Task: estimate the GW (G0W0 from PBE) result for Nb₂SrO₆ (space group #123) (ε_biax = +2.25% in the (001) plane).
Answer: calculated bandgap 2.57 eV
When unstrained Nb2SrO6 (P21/c) is measured, the band gap is 4.18 eV (powder, UV-vis diffuse reflectance absorption edge).

Q: What does PBE+D3(BJ) give for ordered WReS₂Te₀.₅Se₁.₅ (space group #6) (1 GPa)?
A: The density of electronic states g(E) within roughly 0.4 eV on either side of the Fermi level is 0.389 states/eV per atom.